Compound  Space group  Case  Theory  Computed widest gap near the Fermi level [eV]  Computed gap between filled and empty levels [eV]  experimental value
triclinic Rb$_2$AgPS$_4$  P-1  -  r2SCAN+SOC  2.688  2.688  band gap 2.6 eV (298 K, diffuse reflectance)
RbK2Ag3Sb2  R-3m  Au substituting for Ag, 1 in 12  HSE  1.709  1.709  -
triclinic HgZn$_5$S$_4$Se$_2$  P1  neutral Hg antisite on the S site ($\mathrm{Hg_{S}}$) (site 1 of 4), 24-atom supercell  HSEsol  0.824  0.210  -
ilmenite-type ZnSiO$_3$  -  -  DD-r2SCANH  7.525  7.525  -